DFT (r2SCAN) run on CuNdSi (space group P6_3/mmc, no. 194) finished: volume = 20.3 Å^3/atom; vs expt.: volume 20.01 Å³/atom (diffraction)
DFT (r2SCAN) run on Al5Ni2 (space group C2/c, no. 15) finished: volume = 14.2 Å^3/atom
r2SCAN+rVV10 run on Ba6AsPo2I3 (space group C2/m, no. 12) finished: volume = 42.7 Å^3/atom
r2SCAN+U run on NiCa2SbO6 (space group P-1, no. 2) finished: volume = 11.4 Å^3/atom
r2SCAN+rVV10 run on CdHg2Br6 (space group C2/m, no. 12) finished: volume = 31.0 Å^3/atom
r2SCAN+rVV10 run on Rb3Au2TlBi2 (space group Pm) finished: volume = 35.8 Å^3/atom
DFT (r2SCAN) run on Al4Ru5Hf (space group P4/mmm, no. 123) finished: volume = 14.0 Å^3/atom
DFT (r2SCAN) run on Sr2CuPtO6 (space group R-3) finished: volume = 12.1 Å^3/atom
DFT (r2SCAN) run on Nb2RuZn3 (space group P63/mmc) finished: volume = 14.9 Å^3/atom
r2SCAN+rVV10 run on C6H5FeO5S (space group C2/c) finished: volume = 11.8 Å^3/atom
DFT (r2SCAN) run on Ir3MgY2Si4 (space group P-4m2, no. 115) finished: volume = 17.2 Å^3/atom
DFT (r2SCAN) run on Ag2YSi2 (space group I4/mmm, no. 139) finished: volume = 18.4 Å^3/atom
DFT (r2SCAN) run on ThCrBaN4 (space group P2_1/m, no. 11) finished: volume = 17.0 Å^3/atom
r2SCAN+rVV10 run on MgCu2Rb3Br9 (space group P-3m1, no. 164) finished: volume = 27.8 Å^3/atom
DFT (r2SCAN) run on Pt3PdV2 (space group Cmmm, no. 65) finished: volume = 14.6 Å^3/atom
DFT (r2SCAN) run on PrNiSb2 (space group P4/nmm) finished: volume = 24.0 Å^3/atom
DFT (r2SCAN) run on SrLa2Ga6 (space group P6/mmm) finished: volume = 24.4 Å^3/atom
r2SCAN+rVV10 run on RuCrSb6 (space group C2/m, no. 12) finished: volume = 25.9 Å^3/atom
DFT (r2SCAN) run on Pt5B2 (space group C2/c, no. 15) finished: volume = 13.0 Å^3/atom
DFT (r2SCAN) run on Sr2Pt3AuGa4 (space group P-4m2) finished: volume = 20.2 Å^3/atom
DFT (r2SCAN) run on Y2Au (space group Cmc21) finished: volume = 27.6 Å^3/atom; vs expt.: Y2Au (Pnma): volume 26.05 Å³/atom (293 K, diffraction)
DFT (r2SCAN) run on Ga3IrZr3 (space group Cmcm, no. 63) finished: volume = 18.1 Å^3/atom
DFT (r2SCAN) run on Ni4Zr2HfGe4 (space group Immm, no. 71) finished: volume = 14.9 Å^3/atom
r2SCAN+rVV10 run on C4H14Ga2N2Se5 (space group C2/c, no. 15) finished: volume = 12.9 Å^3/atom; vs expt.: volume 13.22 Å³/atom (293 K, diffraction)
DFT (r2SCAN) run on AuPd7P2 (space group I4/mmm, no. 139) finished: volume = 15.3 Å^3/atom
DFT (r2SCAN) run on IrTbGe2 (space group Immm, no. 71) finished: volume = 19.0 Å^3/atom; vs expt.: volume 18.68 Å³/atom (diffraction)
DFT (r2SCAN) run on Ga3Ni4Sc2 (space group Cmce, no. 64) finished: volume = 14.2 Å^3/atom
DFT (r2SCAN) run on Ga3Zn4MgCa2 (space group P-4m2, no. 115) finished: volume = 19.5 Å^3/atom
DFT (r2SCAN) run on Ti13Se24 (space group P-1) finished: volume = 22.1 Å^3/atom
r2SCAN+rVV10 run on Cs2LiAmCl6 (space group Fm-3m) finished: volume = 28.9 Å^3/atom
DFT (r2SCAN) run on ZnLa6Ge (space group I4/mmm, no. 139) finished: volume = 30.5 Å^3/atom
DFT (r2SCAN) run on Ag2FeLa8 (space group C2/m, no. 12) finished: volume = 32.9 Å^3/atom